Computed values

SbBN2 [P-62m] by DFT (LDA) -> energy of formation 0.24 eV/atom
CoPtNi2Si4 [Pm] by PW91 -> energy of formation -0.52 eV/atom
Lu3La3Ga2O10 [Fmm2] by DFT-r2SCAN -> energy of formation -3.00 eV/atom
Tl2SnPbI6 [P4/m] by DFT-PBEsol -> energy of formation -0.68 eV/atom
TaWCN [Pmm2] by DFT (LDA) (remark: doubtful: it includes the strain energy of another functional's geometry) -> energy of formation -0.88 eV/atom
CuO [P63mc] by DFT-PBEsol -> energy of formation -0.44 eV/atom; vs expt.: CuO (monoclinic, C2/c): formation enthalpy -155.2 kJ/mol, or -0.8043 eV/atom (298 K)
Bi2FeAlSe6 [R3] by BLYP (remark: doubtful: it includes the strain energy of another functional's geometry) -> energy of formation -0.26 eV/atom
WO3 [P4/nmm] by RPBE (remark: doubtful: it includes the strain energy of another functional's geometry) -> energy of formation -2.01 eV/atom; vs expt.: WO3 (P21/c): formation enthalpy -201.45 kcal/mol, or -2.1839 eV/atom (298 K, yellow form)
ZnSnO2 [Imma] by DFT (LDA) (remark: doubtful: it includes the strain energy of another functional's geometry) -> energy of formation -1.39 eV/atom
Ga2AlB3P6 [P3m1] by PBE+D3(BJ) -> energy of formation 0.10 eV/atom
Hf2Ti2VN5 [C2/m] by DFT-PBEsol -> energy of formation -1.79 eV/atom
GeBiSb3Te7 [P3m1] by PET-OMAD-S (machine-learned potential) (remark: doubtful: it includes the strain energy of another functional's geometry) -> energy of formation -0.14 eV/atom
SbB3N4 [Pmm2] by SevenNet-0 (machine-learned potential) (remark: doubtful: it includes the strain energy of another functional's geometry) -> energy of formation -0.18 eV/atom
pyrite-type platinum diarsenide by DFT-r2SCAN -> energy of formation -0.60 eV/atom; vs expt.: formation enthalpy -0.6071 eV/atom (powder, 298 K, torsion effusion decomposition pressures)
Li3TaSe2Te2 [Cc] by MACE-MPA-0 (machine-learned potential) -> energy of formation -0.89 eV/atom
YPd2Si2 [I4/mmm] by vdW-DF2 (remark: doubtful: it includes the strain energy of another functional's geometry) -> energy of formation -0.61 eV/atom
C54 TiGe2 [Fddd] by PW91 (remark: doubtful: it includes the strain energy of another functional's geometry) -> energy of formation -0.39 eV/atom
YNi4Al8 [I4/mmm] by DFT-PBE -> energy of formation -0.60 eV/atom
W2MoO9 [P4/mmm] by RPBE -> energy of formation -2.04 eV/atom
TaWO4 [Cmmm] by DFT-r2SCAN -> energy of formation -2.39 eV/atom
ScGa2AlN4 [P-42m] by DFT (LDA) (remark: doubtful: it includes the strain energy of another functional's geometry) -> energy of formation -1.27 eV/atom
LiBiSe2 [R-3m] by PET-OMat-S (machine-learned potential) -> energy of formation -0.72 eV/atom
GeInSbS4 [R3m] by rVV10 -> energy of formation -0.46 eV/atom
Zn2SeTe [P3m1] by PET-MAD-S 1.6 (machine-learned potential) -> energy of formation -0.70 eV/atom
Ta5Cr5N12 [P321] by r2SCAN+rVV10 (remark: doubtful: it includes the strain energy of another functional's geometry) -> energy of formation -0.97 eV/atom
TaVC2 [P-6m2] by DFT-PBE -> energy of formation -0.39 eV/atom
ZrV3N4 [Pm-3m] by MACE-MPA-0 (machine-learned potential) -> energy of formation -1.11 eV/atom
Mo2Al2Cu [I4mm] by SevenNet-0 (machine-learned potential) (remark: doubtful: it relaxed to a cell whose proportions differ from the given one's by over 8%) -> energy of formation -0.16 eV/atom
BiSbTe3 [R3m] by TPSS (remark: doubtful: it includes the strain energy of another functional's geometry) -> energy of formation -0.18 eV/atom
Mg3HgSTe3 [P3m1] by DFT-PBE (remark: doubtful: it includes the strain energy of another functional's geometry) -> energy of formation -0.76 eV/atom
SnGeSe2 [Cmc21] by rev-vdW-DF2 -> energy of formation -0.34 eV/atom
Mn2SSe [P-6m2] by SevenNet-l3i5 (machine-learned potential) (remark: doubtful: it relaxed to a cell whose proportions differ from the given one's by over 8%) -> energy of formation -0.43 eV/atom